{"compound": "Na2Pt", "space_group": "P63/mmc", "system": "+0.5% biaxial strain in the (10-10) plane", "method": "DFT (PBE)", "lowest optical phonon at the zone centre (negative if imaginary) [cm⁻¹]": -29.91}
{"compound": "AgIn", "space_group": "P4/mmm", "method": "PBEsol+D3(BJ)", "calculated band gap [eV]": 0.00}
{"compound": "PtHgPb", "space_group": "Imma", "method": "SCAN", "density of states within about 0.2 eV of the Fermi level [states/eV per atom]": 0.381}
{"compound": "PdAl2", "space_group": "Fm-3m", "method": "DFT (PBE)", "remark": "without LO-TO splitting", "highest zone-center phonon frequency [cm-1]": 270}
{"compound": "Ca3HoMn4O12", "space_group": "Pm", "method": "PBE+U", "volume [Å³/atom]": 11.0}
{"compound": "In7AlN8", "space_group": "Pm", "system": "-0.5% biaxial strain in the (001) plane", "method": "r2SCAN meta-GGA", "lattice constant a [Å]": 6.028, "lattice constant b [Å]": 3.468, "lattice constant c [Å]": 11.34, "density [g/cm³]": 6.602, "mean distance to the nearest neighbour [Å]": 2.083, "shortest distance from In to its first shell of neighbours [Å]": 2.125}
{"compound": "TiRuIrAl", "space_group": "P4mm", "method": "PET-OMat-S+D3(BJ) (machine-learned potential)", "lowest optical phonon at the zone centre (negative if imaginary) [cm⁻¹]": 146.9}
{"compound": "Cs2CdSnCl6", "space_group": "P4/mmm", "system": "on the lattice of Cs2PbSnCl6", "method": "HSE06@PBE", "calculated smallest direct gap [eV]": 2.397}
{"compound": "ZnGeN2", "space_group": "P-6m2", "method": "PBE+D3(BJ)", "volume [Å³/atom]": 13.0, "measured": "ZnGeN2 (Pna21): volume = 11.40 Å³/atom (diffraction)"}
{"compound": "ScSi2VO8", "space_group": "I-4m2", "method": "DFT-LDA", "mean electron effective mass [m_e]": 2.18}
{"compound": "HfGeO4", "space_group": "I41md", "method": "SevenNet-l3i5 (machine-learned potential)", "shear modulus (Hill average) [GPa]": 95.95, "Young's modulus (Hill average) [GPa]": 248.0, "elastic constant C11 [GPa]": 383.8, "elastic constant C12 [GPa]": 21.20, "elastic constant C13 [GPa]": 147.2, "elastic constant C33 [GPa]": 439.4}
{"compound": "KO3Br", "space_group": "R3m", "method": "DFT (PBE)", "lattice constant a [Å]": 6.049, "lattice constant c [Å]": 8.788, "density [g/cm³]": 2.988, "mean distance to the nearest neighbour [Å]": 1.930, "measured": "a = 6.015, c = 8.142 Å (KBrO3 type), density = 3.27 g/cm³"}